ThPa2O7 (R-3m) by r2SCAN -> energy above hull 8 meV/atom, cohesive energy 7.80 eV/atom, density 9.62 g/cm³, formation energy with spin-orbit coupling -3.960 eV/atom
CuVF6 (P-1) by r2SCAN -> elastic constant (C44) 34.3 GPa, elastic constant (C55) 51.7 GPa, elastic constant (C66) 32.2 GPa, elastic constant (C14) -17.9 GPa, elastic constant (C15) -3.8 GPa, elastic constant (C16) -4.1 GPa
HfGa (Cmcm) by r2SCAN -> volume 18.5 Å³/atom; vs experiment: HfGa (Pbcm): volume = 18.35 Å³/atom (diffraction)
KNi2Te3 (P-3m1) by r2SCAN+rVV10 -> nearest neighbours (Ni–Te) 2.49 Å, nearest neighbours (K–Ni) 3.23 Å
Sc2TiAlN (P4/mmm) by r2SCAN -> bulk modulus 126 GPa
Li5V7O12 (P1) by r2SCAN+U -> electrons per atom (filled shells, V 3d) 3.3, band centre from the valence band top (filled shells, V 3d) -2.77 eV, electrons per atom (filled shells, O 2p) 5.1, band centre from the valence band top (filled shells, O 2p) -5.20 eV
CsTlTeSe3 (Cmcm) by r2SCAN+rVV10 -> energy above hull 88 meV/atom, cohesive energy 2.78 eV/atom, density 5.14 g/cm³, formation energy with spin-orbit coupling -0.466 eV/atom
Ba4Pt5P5 (Cmcm) by r2SCAN -> states at the Fermi level per eV per atom of its element (Ba 5d) 0.24, states at the Fermi level per eV per atom of its element (Pt 5d) 0.30, states at the Fermi level per eV per atom of its element (P 3p) 0.41